First-principles data

Calculations on tetragonal AlCd2NaTe4 (I-42m, #121) with DFT-r2SCAN yield a formation energy per atom of -0.7 eV per atom.

Calculations on monoclinic Ge2Ni3Si2Zr (Pm, #6) with DFT-r2SCAN yield a formation energy per atom of -0.3 eV per atom.

With DFT-PBEsol, we obtain for MgSnS2 (Pmmm) a formation energy per atom of -0.9 eV per atom.

With RPA@r2SCAN, we obtain for orthorhombic IrSn (Cmcm, #63) a formation energy per atom of -0.3 eV per atom.

Calculations on cubic CuGaInPt (F-43m, #216) with vdW-DF2 (remark: doubtful: it includes the strain energy of another functional's geometry) yield a formation energy per atom of 0.1 eV per atom.

Calculations on tetragonal CdO2Pb4S12Sr4Zn (P-4, #81) with DFT (LDA) (remark: doubtful: it includes the strain energy of another functional's geometry) yield a formation energy per atom of -1.1 eV per atom.

Calculations on rhombohedral AsCaHZn (R-3m, #166) with DFT-PBEsol yield a formation energy per atom of -0.7 eV per atom.

With DFT-r2SCAN, we obtain for orthorhombic Ag2GaSbTe4 (Ama2, #40) a formation energy per atom of -0.1 eV per atom.

With DFT-r2SCAN, we obtain for cubic AlGaNb6 (Pm-3, #200) a formation energy per atom of -0.2 eV per atom.

With WC, we obtain for rhombohedral Al4CuGe2Lu (R-3m, #166) (remark: doubtful: it includes the strain energy of another functional's geometry) a formation energy per atom of -0.3 eV per atom.

Calculations on monoclinic Bi4GeSe3 (P2/c, #13) with BEEF-vdW (remark: doubtful: it includes the strain energy of another functional's geometry) yield a formation energy per atom of -0.1 eV per atom.

With SCAN, we obtain for hexagonal platinum ditelluride (P6_3/mmc, #194) (remark: doubtful: it includes the strain energy of another functional's geometry) a formation energy per atom of -0.2 eV per atom. Experimentally, PtTe2 (P-3m1) has a formation enthalpy of -81 kJ/mol (powder, 298.15 K, calorimetry).

With WC, we obtain for orthorhombic C3TaTiV (Imm2, #44) (remark: doubtful: it includes the strain energy of another functional's geometry) a formation energy per atom of -0.7 eV per atom.

Calculations on CoRhAu (P4/nmm) with DFT (LDA) (remark: doubtful: it includes the strain energy of another functional's geometry) yield a formation energy per atom of 0.1 eV per atom.

With BEEF-vdW, we obtain for rhombohedral AgCo3In2Sn2 (R3m, #160) (remark: doubtful: it includes the strain energy of another functional's geometry) a formation energy per atom of 0.2 eV per atom.

Calculations on monoclinic Cs2HKO8S2 (C2/m, #12) with DFT-HSE06 yield a formation energy per atom of -1.8 eV per atom.